First-principles data

Br6 Pb2 Sn1 (R-3m), at 4 GPa / r²SCAN+rVV10 / a-axis length 4.184 Å / cell length c 53.49 Å / ρ 6.219 g/cm3 / ⟨d_NN⟩ 2.959 Å / d_min(Br–first shell) 2.931 Å / distance from bromine to the furthest atom in its first coordination sphere 2.974 Å
CsNa2SbSeS3 (Cm) / r2SCAN meta-GGA / a-axis length 8.975 Å / lattice constant b 10.35 Å / cell length c 6.916 Å / ρ 3.194 g/cm3 / ⟨d_NN⟩ 2.630 Å / ∠(a, c) of the conventional cell 129.6 °
1T-VSe2 (P-3m1), +2% uniaxial strain along [0001] / r²SCAN+D3(BJ) / a-axis length 3.394 Å / cell length c 6.202 Å / ρ 5.606 g/cm3 / ⟨d_NN⟩ 2.490 Å / d_min(V–first shell) 2.490 Å / distance from vanadium to the furthest atom in its first coordination sphere 2.490 Å; vs experimental value: unstrained VSe2 (1T, P-3m1): a = 3.35, c = 6.1 Å
wurtzite GaAs / HSE06 hybrid DFT / a-axis length 4.007 Å / cell length c 6.599 Å / ρ 5.236 g/cm3 / ⟨d_NN⟩ 2.458 Å / d_min(Ga–first shell) 2.458 Å / distance from gallium to the furthest atom in its first coordination sphere 2.469 Å; vs experimental value: a = 3.989, c = 6.564 Å (powder); GaAs (cubic, F-43m): density 5.3 g/cm³ (single crystal)
Ba2Au4ZnGaIn2 (C222) / r2SCAN meta-GGA / a-axis length 6.430 Å / lattice constant b 11.82 Å / cell length c 6.505 Å / ρ 9.588 g/cm3 / ⟨d_NN⟩ 2.893 Å / d_min(Ga–first shell) 2.732 Å
Li3H2At (I4/mmm) / r2SCAN meta-GGA / a-axis length 4.078 Å / cell length c 11.12 Å / ρ 4.180 g/cm3 / ⟨d_NN⟩ 2.262 Å / mean Li–neighbor distance (2 nearest neighbors) 2.141 Å
Ba1 Si2 (P63mc) / r2SCAN meta-GGA / a-axis length 4.029 Å / cell length c 11.38 Å / ρ 4.017 g/cm3 / ⟨d_NN⟩ 2.726 Å; vs experimental value: Ba1 Si2 (orthorhombic Ba1 Si2 type, Pnma): density 3.68 g/cm³
ordered Hg0.5Zn0.5Te (I-42d) / HSE06 hybrid DFT / a-axis length 6.358 Å / cell length c 12.65 Å / ρ 6.770 g/cm3 / ⟨d_NN⟩ 2.709 Å / d_min(Te–first shell) 2.667 Å / distance from tellurium to the furthest atom in its first coordination sphere 2.834 Å
ordered Sc0.5Al0.5N (P-4m2), (110) in-plane biaxial strain of +1% / r2SCAN meta-GGA / a-axis length 3.255 Å / cell length c 4.708 Å / ρ 3.328 g/cm3 / ⟨d_NN⟩ 1.973 Å / d_min(Sc–first shell) 2.087 Å / distance from scandium to the furthest atom in its first coordination sphere 2.087 Å
Al1 Ga1 P1 Sb1 (P-4m2), at 1.5 GPa / r2SCAN meta-GGA / a-axis length 4.075 Å / cell length c 11.56 Å / ρ 4.317 g/cm3 / ⟨d_NN⟩ 2.453 Å / d_min(Sb–first shell) 2.585 Å / distance from antimony to the furthest atom in its first coordination sphere 2.601 Å
RuRh3Al4 (Pmmm) / r2SCAN meta-GGA / a-axis length 2.986 Å / lattice constant b 4.200 Å / cell length c 8.406 Å / ρ 8.155 g/cm3 / ⟨d_NN⟩ 2.556 Å
O3-NaCoO2 / r2SCAN meta-GGA / a-axis length 2.884 Å / cell length c 15.45 Å / ρ 5.100 g/cm3 / ⟨d_NN⟩ 2.027 Å / mean Co–neighbor distance (6 nearest neighbors) 1.935 Å; vs experimental value: a = 2.886, c = 15.587 Å (O3-type layered, 300 K, hexagonal setting, synchrotron powder XRD)